First-principles data

In experiments on unstrained TiBaO3 (Pm-3m), the volume is 13.61 Å³/atom (diffraction). According to LDA, cubic TiBaO3 [Pm-3m] ((001) in-plane biaxial strain of +0.8%) has an average volume per atom of 12 A^3/atom.